Computed values

* Na2NbO2N (Cmc2_1, orthorhombic): HSE06 theoretical band gap 4.2 eV
* CaGa2SiO6 (P2_1, monoclinic): r2SCAN theoretical band gap 3.8 eV
* PtTe (R-3m): vdW-DF-cx theoretical band gap 0.0 eV [measured: band gap 0 eV (a metal, no gap)]
* NaPb2SbTe4 (C2/m): HSE06 theoretical band gap 0.9 eV
* WMoSe4 (P-6m2): HSE06+D3 theoretical band gap 1.1 eV [measured: Mo0.5W0.5Se2 (monolayer, P63/mmc): optical gap 1.63 eV (monolayer, 12 K, photoluminescence)]
* Ra3BaI8 (Pm-3m, cubic): HSE06 theoretical band gap 4.6 eV
* CuI (P3m1, trigonal): HSE06 theoretical band gap 2.4 eV [measured: CuI (F-43m): band gap 2.95 eV]
* LiHoS2 (R-3m, rhombohedral): r²SCAN+rVV10 (remark: 4f levels left out) theoretical band gap 2.3 eV
* WI4Br2 (C2/m, monoclinic): HSE06+D3 theoretical band gap 0.3 eV
* LiMgGa4 (P-6m2): r2SCAN theoretical band gap 0.0 eV
* RbSbF4 (P2_1/m, monoclinic): HSE06 theoretical band gap 5.7 eV
* Ga2SiO5 (Cmc21): r2SCAN theoretical band gap 3.2 eV